Computed values

Task: estimate the SCAN result for MgGeO₃ (R32) (external pressure of 4 GPa).
Answer: theoretical VBM–CBM gap 3.47 eV
Experiment gives MgGeO3 (Pbca) at ambient pressure an optical gap of 5.68 eV (polycrystal, 295 K, diffuse reflectance).

Task: estimate the mBJ result for LuScSi₂O₇ (C2).
Answer: theoretical lowest direct band-gap energy E_dir 6.058 eV